First-principles data

When monoclinic zirconia (space group P2₁/c) (at 12 GPa) is calculated with TASK, the electron band mass is 1.55 m_0. When silver gallium telluride (AgGaTe₂) (space group I4̄2d) is calculated with vdW-DF-C09 (remark: doubtful: the gap is so narrow that the bands may be inverted), the electron band mass is 0.03 m_0. We ran DFT (PBEsol) on cubic boron arsenide (space group F4̄3m) and found that its electron band mass is 0.29 m_0. We ran DFT (PBE) on ZrPtGe (space group F4̄3m) and found that its electron band mass is 1.12 m_0. When ZnSiN2 (space group R-3m) (+0.8% biaxial strain in the (0001) plane) is calculated with DFT (LDA), the electron band mass is 0.43 m_0. We ran DFT (r2SCAN) on sodium iodide (NaI) (space group Fm3̄m) (at 1 GPa) and found that its electron band mass is 0.28 m_0. When BeZnS₂ (space group P3m1) (+2% uniaxial strain along [0001], other dimensions held) is calculated with DFT (PBEsol), the electron band mass is 0.50 m_0. When InAlP2 (space group P3m1) (-4.5% biaxial strain in the (0001) plane, other dimensions held) is calculated with SCAN, the electron band mass is 0.35 m_0. When AgNCO (space group R3m) (on the lattice of NaNCO) is calculated with DFT (PBE), the electron band mass is 0.70 m_0. We ran DFT (LDA) on zinc-blende InP (space group F-43m) and found that its electron band mass is 0.05 m_0. Measurements on it find an electron mass of 0.08 m_e (300 K). We ran mBJ on rhombohedral sodium azide (at 7.5 GPa) and found that its electron band mass is 1.64 m_0. We ran DFT (PBEsol) on half-Heusler ZrCoBi and found that its electron band mass is 1.61 m_0. When aluminum hydride (AlH₃) (space group R3̄c) (at 5 GPa) is calculated with DFT (PBEsol), the electron band mass is 0.33 m_0. When cubic cadmium telluride (-3% uniaxial strain along [111]) is calculated with DFT (PBEsol), the electron band mass is 0.06 m_0. In experiments on unstrained CdTe (F-43m), the electron mass is 0.096 m_e. We ran DFT (r2SCAN) on zincblende gallium phosphide (space group F4̄3m) and found that its electron band mass is 0.31 m_0. In experiments on it, the electron mass is 0.334 m_e (n-type, cyclotron mass, B along [110], pulsed-field cyclotron resonance). When rocksalt calcium oxide (space group Fm3̄m) (-0.8% uniaxial strain along [111]) is calculated with DFT (PBE), the electron band mass is 0.58 m_0. In the lab, unstrained CaO (phase not stated) shows an electron mass of 0.68 m_e (700 to 800 K, polaron, Hall mobility).